First-principles data

When ordered Ga0.5Al0.5P (space group P-4m2) is calculated with r²SCAN+rVV10, the atomic volume is 20.3 Å^3/atom.
When Al2YLaO6 (space group P4/mmm) (at 2.5 GPa) is calculated with PBE, the ΔV/V0 is -1.231 %.
Measurements on unstrained CsO3Cl (R3m) find a volume of 19.67 Å³/atom (298 K, diffraction). We ran PET-OMat-S (machine-learned potential) on CsO3Cl (space group Pnma) (biaxially strained by +1.2% in the (001) plane) and found that its atomic volume is 24.6 Å^3/atom.
When NbBiLi2O6 (space group R3) is calculated with PET-OMAD-S (machine-learned potential), the lowest zone-centre optic mode frequency (negative when imaginary) is 143.3 cm⁻¹.
When Ti2PbBaO6 (space group Pmm2) is calculated with PBE, the volumetric mass density is 6.347 g/cm3, the mean distance to the closest neighbouring atom is 2.026 Å, the lattice parameter a is 3.907 Å and the unit-cell parameter b is 7.801 Å.
We ran PBE on ZrGe3O8 (space group Cmmm) and found that its atomic volume is 10.6 Å^3/atom.
When TaB2 (space group P6_3/mmc) is calculated with r²SCAN+rVV10 (remark: doubtful), the electronic DOS in a window of about ±0.4 eV centered on the Fermi energy is 0.086 states/eV per atom.
When a two-dimensional structure of TiHf2S6 (biaxial strain ε∥ = +1%) is calculated with PBEsol, the ionization potential (IP) is 6.19 eV.
When AlV (space group P-6m2) (biaxially strained by +4.5% in the (0001) plane, cell otherwise fixed) is calculated with r²SCAN, the electronic DOS in a window of about ±0.2 eV centered on the Fermi energy is 0.629 states/eV per atom and the average vF is 3.768 10⁵ m/s.
When WMo3C4 (space group Pmm2) is calculated with PBE, the electronic DOS in a window of about ±0.2 eV centered on the Fermi energy is 0.206 states/eV per atom.
When TiSO5 (space group Pnma) (+1.5% shear strain between [100] and [001]) is calculated with PET-OMAD-S+D3(BJ) (machine-learned potential), the elastic strain energy is -0.212 meV/atom and the shear stress is -0.127 GPa.
When PbCP2H5I3 (space group Amm2) is calculated with PBE+D3(BJ) (remark: doubtful: it includes the strain energy of another functional's geometry), the E_f is -0.07 eV atom⁻¹.
When Li3In (space group Fm-3m) (on the lattice of Li3Cd) is calculated with PBEsol, the electronic DOS in a window of about ±0.2 eV centered on the Fermi energy is 0.391 states/eV per atom, the average vF is 8.555 10⁵ m/s, the arithmetic mean of the Voigt and Reuss shear moduli is 15.86 GPa, the VRH Young's modulus is 39.74 GPa, the C11 is 35.29 GPa and the C12 is 22.53 GPa.
As measured, unstrained TiSrO3 (Pm-3m) has an electronic permittivity of 6.1 (refractive index squared) and a refractive index of 2.3853 (at 640 nm). As measured, unstrained TiSrO3 (phase not stated) has a size of the birefringence of 0.001 (single crystal, 99% 18O-substituted, ferroelectric, approximate low-temperature maximum, zero field, rotating analyzer). We ran PBE on cubic TiSrO3 (biaxially strained by -1% in the (111) plane) and found that its lowest zone-centre optic mode frequency (negative when imaginary) is -118.1 cm⁻¹, its relative permittivity εr (electronic contribution, averaged over directions) is 6.329, its directionally averaged long-wavelength refractive index is 2.516 and its refractive index difference ne − no is 0.012.
We ran GFN1-xTB (tight binding) on W2S3Se (space group Pmc21) and found that its theoretical band gap is 1.63 eV.
Measurements on Pb2BaC2O6F2 (R-3m) find a = 5.186, c = 23.488 Å (293 K, diffraction). We ran rev-vdW-DF2 on Pb2BaC2O6F2 (space group R-3m) and found that its lattice parameter a is 5.199 Å, its c-axis length is 23.23 Å, its volumetric mass density is 6.502 g/cm3, its mean distance to the closest neighbouring atom is 1.711 Å, its shortest bond length from C to its first coordination sphere is 1.299 Å and its maximum first-shell bond length around carbon is 1.299 Å.
We ran r²SCAN on AlScLa2O6 (space group P4/mmm) (fixed La2LuAlO6 cell) and found that its average electron effective mass is 0.65 m₀.
When Mg5HgSTe2Se3 (space group Cm) (-2.4% biaxial strain in the (100) plane) is calculated with PBEsol, the lattice parameter a is 16.21 Å, the unit-cell parameter b is 4.211 Å, the c-axis length is 9.979 Å, the volumetric mass density is 4.256 g/cm3, the mean distance to the closest neighbouring atom is 2.569 Å and the shortest bond length from S to its first coordination sphere is 2.477 Å.
We ran PBE on SnSi6C7 (space group R3m) (+3% uniaxial strain along [11-20], other dimensions held) and found that its average electron effective mass is 0.39 m₀.
We ran PBEsol on Ba2SnPbO6 (space group P4/mmm) (at 2.5 GPa) and found that its atomic volume is 14.7 Å^3/atom.
We ran WC on Mn4CaO8 (space group R-3m) and found that its electronic DOS in a window of about ±0.4 eV centered on the Fermi energy is 0.382 states/eV per atom, its spin polarization near the Fermi level is -98.30 % and its largest local magnetic moment (spin contribution) is 2.354 μ_B.
When ordered TiGa0.5Al0.5 (space group Cmmm) is calculated with MACE-MPA-0 (machine-learned potential), the arithmetic mean of the Voigt and Reuss shear moduli is 71.45 GPa, the VRH Young's modulus is 179.7 GPa, the Poisson's ratio νH in the Hill approximation is 0.258, the speed of sound (longitudinal, polycrystalline) is 6.592 km/s, the polycrystalline shear wave velocity is 3.767 km/s and the θD from elastic constants is 495.9 K.
When ZrHfS3Se (space group P3m1) (biaxially strained by +3.6% in the (0001) plane) is calculated with PBE+D3(BJ), the lowest zone-centre optic mode frequency (negative when imaginary) is 26.21 cm⁻¹.
When NiCoTe2 (space group P-3m1) (at 20 GPa) is calculated with PBE (remark: doubtful), the lattice parameter a is 3.805 Å.
When B2 CoHf is calculated with MACE-MPA-0 (machine-learned potential) (remark: not the ground state), the B0 is 145 GPa.
We ran PBE on ordered NbW0.5Mo1.5 (space group Cmm2) (biaxially strained by -2% in the (001) plane) and found that its maximum first-shell bond length around tungsten is 3.246 Å and its ε⊥ (normal to the (001) plane) is 2.035 %.
When CrB-type CaSi (space group Cmcm) (at 6 GPa) is calculated with PBEsol, the lowest zone-centre optic mode frequency (negative when imaginary) is 168.7 cm⁻¹.
When Nb2TaK3O9 (space group Cmmm) (+1% uniaxial strain parallel to [010]) is calculated with HSE06@PBE, the theoretical smallest valence-to-conduction band gap at the same k-point is 3.835 eV.
When KNbSe3 (space group R3m) is calculated with r²SCAN, the E_f is -0.97 eV atom⁻¹.
When Ti3InN (space group Pm-3m) (+2.25% uniaxial strain along [110]) is calculated with vdW-DF-cx, the atomic volume is 14.6 Å^3/atom.
When TaK2AsO6 (space group Fm-3m) is calculated with PBEsol, the B0 is 195 GPa.
We ran PBEsol on RuHfPb2O6 (space group I4/m) (biaxially strained by -1.2% in the (110) plane) and found that its theoretical band gap is 0.00 eV.